Calculated properties

Formula, Space group, System, Theory, Remark, Result, lab value
Hf2NbTi2C5, Imm2, +2% biaxial strain in the (001) plane, r²SCAN, -, unit-cell parameter a 3.238 Å; lattice parameter b 4.586 Å; cell parameter along the c axis 15.71 Å; theoretical density 8.624 g/cm^3; average distance from each atom to its closest neighbor 2.235 Å; min. C–1NN distance 2.193 Å, -
ferroelectric LiNbO3, R3c, -0.5% uniaxial strain along [11-20], PET-OMAD-S (machine-learned potential), -, E_strained − E_unstrained 0.159 meV/atom; uniaxial stress σ (positive in tension) -0.944 GPa, -
Al1 As3 Ga2, "P3m1, No. 156", -, SevenNet-l3i5 (machine-learned potential), -, volume 23.8 Å^3/atom, -
KLi6BiO6, R-3m, +1.5% uniaxial strain along [1-100], PBE+D4, -, electron band mass 0.49 m0, -
Mn1 O6 Pb2 Te1, "I4/mmm, No. 139", -, r²SCAN, -, magnetization M 0.00 μB per atom, -
L21 VMn₂Si, -, -, PET-OMat-S (machine-learned potential), -, volume 11.4 Å^3/atom, -
Ag2 In1 Sn1, "Cmmm, No. 65", -2% (010) biaxial strain, r²SCAN, -, direction-averaged in-plane stress σip (positive for tension) -2.389 GPa, -
zinc monoselenide, "P4/nmm, No. 129", -, Stillinger-Weber (force field), doubtful: it includes the strain energy of another functional's geometry, energy difference ΔE with respect to the zincblende phase 1047 meV/atom, -
Ge2 Si1, "Pmn2₁, No. 31", -1.5% [001] uniaxial strain, Tersoff (force field), -, volume 21.6 Å^3/atom, -
3R-tungsten(IV) sulfide, -, at a pressure of 1.5 GPa, PBE+D3(BJ), -, static relative permittivity 12.3, -
calcite-type iron(III) borate, -, -, GGA-PBEsol, not the ground state, theoretical density 4.272 g/cm^3; average distance from each atom to its closest neighbor 1.512 Å; unit-cell parameter a 4.635 Å; average of the 6 shortest interatomic distances from the Fe site 2.024 Å, "density 4.28 g/cm³ (trigonal, 298 K, X-ray density), a = 4.628, c = 14.488 Å (calcite type, 298 K, X-ray powder diffraction)"
Ag1 As2 Mn1 Sr1, "I4̄m2, No. 119", -, SevenNet-0 (machine-learned potential), -, C44 9.32 GPa; Poisson's ratio (Voigt–Reuss–Hill average) 0.385; aggregate compressional wave velocity VP 3.563 km s⁻¹; polycrystalline transverse sound velocity 1.541 km s⁻¹; θD from the mean sound velocity 182.7 K, -
ordered Ge₀.₃₇₅Si₀.₆₂₅, "Cm, No. 8", -, PET-MAD-S 1.6 (machine-learned potential), -, volume 21.1 Å^3/atom, -
Mo1 O4 Ta1, -, "isolated sheet, biaxially strained in plane by +1.5%", RPBE, -, calculated bandgap 0.00 eV, -
Ni15Al4Sb, P4/mmm, -, GGA-PBE, -, maximum spin magnetic moment on a single atom 0.000 Bohr magnetons, -
Fe2AuGa, Fm-3m, -, SevenNet-l3i5 (machine-learned potential), -, C11 125.9 GPa; C12 165.3 GPa; C44 22.79 GPa, -
Sc7GaN8, P2/m, -, SCAN, -, "calculated direct gap Eg,dir 0.630 eV", -
ordered PbNb₀.₅Ta₀.₅O₃, "P4/mmm, No. 123", -, SevenNet-0 (machine-learned potential), -, G_VRH 53.22 GPa; Young's modulus E in the Hill approximation 144.0 GPa; C11 305.7 GPa; C12 92.71 GPa; C13 94.14 GPa; C33 294.6 GPa, -
gallium sesquioxide, "R3̄, No. 148", in the Al₂O₃ lattice, GGA-PBE, -, average distance from each atom to its closest neighbor 1.857 Å; average of the 6 shortest interatomic distances from the Ga site 1.962 Å, -
LaTaO4, Cmc21, +1% biaxial strain in the (001) plane, PET-MAD-S 1.6+D3(BJ) (machine-learned potential), -, volume 13.6 Å^3/atom, unstrained LaTaO4 (Cmc21): volume 13.63 Å³/atom (diffraction)
ordered Cd₀.₂Hg₀.₈Te, "I4̄m2, No. 119", -, LAK, -, volume 37.9 Å^3/atom, -
rubidium nickel trichloride, "P6₃/mmc, No. 194", -, PBE0, -, maximum spin magnetic moment on a single atom 1.645 Bohr magnetons, "ordered moment 1.3 μB (for Ni, neutron diffraction)"
Ag1 Al5, "P2/m, No. 10", -, MACE-MPA-0 (machine-learned potential), -, G_VRH 21.89 GPa; Young's modulus E in the Hill approximation 60.30 GPa, -
ZrHfCN, Cm, +2% biaxial strain in the (010) plane, r²SCAN, -, volume 12.6 Å^3/atom, -